crystal	space group	case	method	remark	result	observed
Nb2WSe2S4	#8	-	r2SCAN+D4	-	E_exf 20.6 meV Å⁻²; exfoliation energy per unit area without the van der Waals term 5.61 meV Å⁻²	-
Pd3Sb	#51	(100) slab	r²SCAN	on the second side of (100), next to Pd	r2SCAN activation energy for dissociation of adsorbed H2S 0.27 eV; E_TS for H2S dissociation in r2SCAN -0.393 eV; DFT-r2SCAN energy of side-by-side H2S dissociation products -0.97 eV	-
ordered Hf0.75Zr0.25N	#194	-	SCAN	-	volume 11.6 Å3/atom	-
BaIn2Se4	#70	-	r2SCAN+rVV10	-	heat of formation -1.25 eV per atom	-
lanarkite-type Pb2MoO5	-	-	HSEsol	-	theoretical lowest direct bandgap 4.06 eV; theoretical fundamental gap including spin–orbit effects 3.67 eV; ρ 7.16 g/cm^3; signed distance to the hull of all other phases (positive above) -3 meV per atom	band gap 4.25 eV (single crystal, optical absorption edge), density 7.1 g/cm³ (single crystal)
Ag2MgGeTe4	#82	-	G0W0 with spin-orbit coupling	-	theoretical band gap 1.04 eV	-
ordered MgSiAs1.5P0.5	#5	-	DD-r2SCANH with spin-orbit coupling	-	theoretical band gap 2.01 eV	-
La2Ir2Ga	#64	-	r²SCAN	-	ρ 10.97 g/cm^3; signed distance to the hull of all other phases (positive above) 30 meV per atom; cohesive energy per atom 5.81 eV per atom; N(E_F) 0.77 per eV per atom	-
Hf4MnN2	#63	-	r²SCAN	-	ρ 12.84 g/cm^3; signed distance to the hull of all other phases (positive above) 62 meV per atom; cohesive energy per atom 6.60 eV per atom; N(E_F) 0.39 per eV per atom	-
CuCd2AlTe4	Pmn21	-	HSE06	-	theoretical band gap 1.85 eV	-
SrCa3O4	Cmmm	-	HSE06	-	theoretical band gap 5.06 eV	-
gamma-TeO2	#19	-	r²SCAN	-	self-trapping energy E_ST for electrons 0.62 eV; energy of the self-trapped electron level below the conduction band edge 2.09 eV	-
HfRh	Pm-3m	(210) surface	r²SCAN	-	surface formation energy 1.90 J/m2	-
GeSb2Se4	#166	(0001) slab	r2SCAN+rVV10	-	surface formation energy 0.16 J/m2	-
CaV2O4	#62	-	r²SCAN	-	bulk modulus 184 GPa	-
MnFe6Co	#166	interstitial O (O_{i})	r²SCAN	-	excess volume of the cell with one added O atom over the pristine cell 9.6 Å^3; change in total magnetic moment of the cell on adding one O atom 1.56 Bohr magnetons	-